{"compound": "Ag2 Sn1 (10-11) surface", "space_group": "P-3m1", "method": "r2SCAN+rVV10", "surface energy γ [J/m2]": 0.78}
{"compound": "barium orthoarsenate", "space_group": "R-3m", "method": "r2SCAN", "mean atomic volume [A^3/atom]": 15.8, "experiment": "volume = 15.63 Å³/atom (diffraction)"}
{"compound": "O3 Ra1 Tc1", "space_group": "R-3m", "method": "r2SCAN", "calculated electronic band gap [eV]": 1.48}
{"compound": "downeyite (selenium(IV) oxide)", "method": "r2SCAN+rVV10", "maximum zone-center phonon frequency without the nonanalytic correction [cm⁻¹]": 937, "dominant Raman peak position (120–400 cm⁻¹ window) [cm⁻¹]": 248, "absolute Raman efficiency of the dominant line in the 120–400 cm⁻¹ window [10⁻⁹ per cm and steradian]": 526.8, "Raman area ratio A_peak/A_total (strongest peak within 120–400 cm⁻¹ over full spectrum) [%]": 17, "differential Raman cross-section per unit volume summed over all non-LO lines between 120 and 400 cm⁻¹ [10⁻⁹ per cm and steradian]": 1275.6}
{"compound": "Co1 Ir2 S4", "space_group": "Fd-3m", "method": "r2SCAN+rVV10", "largest local moment [μ_B]": 2.14, "μ0M [T]": 0.00, "magnetic energy difference ΔE = E_other − EFM (lowest-energy other order) [meV per magnetic atom]": -82}
{"compound": "Ag3 Ga2 Mg1", "space_group": "Pmmn", "method": "r2SCAN", "bulk elastic modulus [GPa]": 82}
{"compound": "LiTaTe2", "space_group": "P63/mmc", "system": "temperature: 300", "method": "Boltzmann equation in PET-MAD, on a structure that the potential relaxed and DFT didn't", "MLIP-BTE ⟨κ_lat⟩ at room temperature [W/m-K]": 5.01, "κL along the highest-κL direction (BTE, MLIP, 300 K) [W/m-K]": 6.53, "lattice contribution to the thermal conductivity at room temperature, minimized over direction (Boltzmann equation, ML interatomic potential) [W/m-K]": 1.99, "ratio of maximum to minimum directional lattice thermal conductivity at room temperature from the Boltzmann transport equation with a machine learning interatomic potential": 3.28, "isotropic average of κl at room temperature in the absence of isotopic disorder (MLFF-based Boltzmann transport calculation) [W/m-K]": 5.10, "mean relative phonon linewidth at room temperature (BTE, machine-learning potential) [%]": 3.77}
{"compound": "LiBF4", "space_group": "Cmcm", "method": "r2SCAN+rVV10", "magnetic moment per atom [μB per atom]": 0.00}
{"compound": "La1 Mg1 O5 Ta1", "space_group": "P4/nmm", "method": "r2SCAN", "ρ [g/cm^3]": 5.71, "ΔE vs. competing phases [meV/atom]": 98, "cohesive energy per atom [eV atom⁻¹]": 6.76}
{"compound": "Ge1 Lu5 Pb3", "space_group": "C2/m", "method": "r2SCAN", "formation energy [eV atom⁻¹]": -0.66}
{"compound": "yttrium vanadate", "space_group": "I41/amd", "system": "temperature: 600", "method": "r2SCAN+U", "lattice thermal conductivity along the most conductive direction at 600 K (BTE, r2SCAN+U) [W/m-K]": 5.74, "κl,avg (600 K, isotopically pure, BTE, r²SCAN+U) [W/m-K]": 4.64, "four-phonon scattering fraction for heat-carrying modes at 600 K from the Boltzmann transport equation with r2SCAN+U [%]": 14.2, "phonon mean free path at 50% cumulative lattice thermal conductivity at 600 K (BTE, r2SCAN+U) [nm]": 10.3, "a-axis lattice thermal conductivity κ_lat at 600 K (r2SCAN+U, phonon BTE) [W/m-K]": 4.09, "lattice thermal conductivity along the b axis at 600 K (BTE, r2SCAN+U) [W/m-K]": 4.09}
{"compound": "LiVS2", "space_group": "P63/mmc", "method": "r2SCAN+rVV10", "mean atomic volume [A^3/atom]": 14.9, "experiment": "LiVS2 (P-3m1): volume = 15.19 Å³/atom (diffraction)"}
{"compound": "nickel(IV) oxide", "space_group": "Pbcn", "method": "r2SCAN+U+rVV10", "formation energy [eV atom⁻¹]": -0.60}
{"compound": "ScS", "space_group": "P63/mmc", "method": "isotropic Eliashberg theory in r2SCAN", "isotropic Eliashberg Tc [K]": 0.0, "experiment": "ScS (Fm-3m): superconducting temperature = 4.8 K (by specific heat, on a polycrystal)"}
{"compound": "Mn3 Sn1", "space_group": "Cmcm", "method": "r2SCAN", "formation energy [eV atom⁻¹]": -0.04}
{"compound": "iron diarsenide", "space_group": "Pnnm", "system": "temperature: 300, grain: 50", "method": "Boltzmann equation in PET-MAD, on a structure that the potential relaxed and DFT didn't", "average lattice thermal conductivity at room temperature for a grain size of 50 nm (BTE, machine-learning potential) [W/m-K]": 15.70}
{"compound": "B4 Nb1 Ti1", "space_group": "Cmcm", "method": "r2SCAN", "ρ [g/cm^3]": 5.73, "ΔE vs. competing phases [meV/atom]": -6, "cohesive energy per atom [eV atom⁻¹]": 6.91, "electronic density of states at the Fermi level N(EF) [per eV per atom]": 0.23}
{"compound": "B18 N4 O21", "space_group": "R32", "method": "r2SCAN, Reuss's bound at 300 K", "Reuss bulk modulus KR at room temperature (r2SCAN) [GPa]": 0.6}
{"compound": "C1 N10 O6 Sc17", "space_group": "C2/m", "method": "PBEsol", "magnetic moment per atom [μB per atom]": 0.00}
{"compound": "Mg1 Te2 Zn1", "space_group": "R3m", "system": "bands: hse06, direction: fastest, kelvin: 300, field: 100, length: 50", "method": "ensemble Monte Carlo (on r2SCAN's valleys corrected by HSE06)", "mean electron velocity over the first 50 nm of travel (E = 100 kV/cm) [10⁷ cm/s]": 3.21, "electron mobility parallel to the electric field (Monte Carlo) [cm²/Vs]": 900}
{"compound": "Bi2OS2", "space_group": "P4/nmm", "method": "HSE06+D3", "calculated Eg^dir [eV]": 1.21, "ρ [g/cm^3]": 7.94, "ΔE vs. competing phases [meV/atom]": 2, "experiment": "optical gap = 0.99 eV (from a Tauc plot that assumes a direct transition, at an unstated temperature, by diffuse reflectance, on a powder)"}
{"compound": "Ga1 Ge2 Pt5 Si2 Ti5", "space_group": "I-4m2", "method": "r2SCAN", "mean atomic volume [A^3/atom]": 17.3}
{"compound": "As4 Fe1 Ga3", "space_group": "P-4m2", "system": "carriers: holes", "method": "HSE06 with spin-orbit coupling where it matters, averaged at 300 K, over all directions", "remark": "without spin-orbit coupling", "⟨mh*⟩ (HSE06) [m_0]": 1.61}
{"compound": "Ag2 In2 Se3 Te1", "space_group": "C2", "method": "r2SCAN+rVV10", "magnetic moment per atom [μB per atom]": 0.00}
{"compound": "Au1 In1 Sb8 Zn2", "space_group": "P21", "method": "r2SCAN", "bulk elastic modulus [GPa]": 44}
{"compound": "Ni3 O6 Si1", "space_group": "R3", "system": "double counting: following, bands: r2scan, kelvin: 600, wavelength: 633", "method": "r2SCAN+DMFT at 600 K with no U on the anions, paramagnetic, at long wavelengths", "static electronic refractive index (DFT+DMFT)": 2.95}
{"compound": "As5 Sc7 Te2", "space_group": "R-3m", "method": "PBEsol", "formation energy [eV atom⁻¹]": -1.43}
{"compound": "F1 N2 Nb2 O1", "space_group": "I4/mmm", "method": "r2SCAN", "bulk elastic modulus [GPa]": 255}
{"compound": "Ge1 S2 Sn1", "space_group": "R3m", "method": "r2SCAN", "formation energy [eV atom⁻¹]": -0.28}
{"compound": "Be1 Cu2 O4", "space_group": "I41/amd", "method": "r2SCAN+U", "magnetic moment per atom [μB per atom]": 0.00}
{"compound": "InPSe2S2", "space_group": "P1", "method": "r2SCAN+rVV10", "formation energy [eV atom⁻¹]": -0.42}
{"compound": "H1 Mo4 N3 (20-21) surface", "space_group": "P63/mmc", "method": "PBEsol", "surface energy γ [J/m2]": 2.48}